Computed values

triclinic Y₄C₄Te (#2) by r2SCAN+rVV10 -> cell volume per atom 21 A^3/atom
Cd2OsO6 (P42/mnm) by r2SCAN -> cell volume per atom 13 A^3/atom
tetragonal AgPN₂ (#122) by HSE06 -> cell volume per atom 11 A^3/atom
monoclinic NbTaZr₂₂O₂₄N₁₆ (#6) by r2SCANh -> cell volume per atom 14 A^3/atom
SrPdO3 (P63cm) by r2SCAN+rVV10 -> cell volume per atom 13 A^3/atom
cubic VTa₃C₄ (#221) by r2SCAN -> cell volume per atom 11 A^3/atom
cubic Sn₂Lu₂O₇ (#227) by r2SCAN+U -> cell volume per atom 12 A^3/atom
Co6Ir4Zn2Ga7Al (C2/m) by PBEsol -> cell volume per atom 12 A^3/atom
GaLiSi₂O₆ clinopyroxene (#15) by HSE06 -> cell volume per atom 10 A^3/atom [measured: volume 10.21 Å³/atom (diffraction)]
LiWN2 (P63/mmc) by r2SCAN -> cell volume per atom 10 A^3/atom
monoclinic Ni₃Ca₄O₁₀ (#12) by r2SCAN -> cell volume per atom 12 A^3/atom
triclinic Ta₂Li₁₁CsSb₂S₁₆ (#2) by r2SCAN+rVV10 -> cell volume per atom 23 A^3/atom
tetragonal IrGaBa₂O₂ (#129) by r2SCAN -> cell volume per atom 20 A^3/atom
Y12Hf15N28 (R-3) by r2SCAN -> cell volume per atom 13 A^3/atom
Sc2TeSe2 (C2) by r2SCAN+rVV10 -> cell volume per atom 26 A^3/atom
triclinic NaKSbAsF₁₀ (#1) by r2SCAN+rVV10 -> cell volume per atom 16 A^3/atom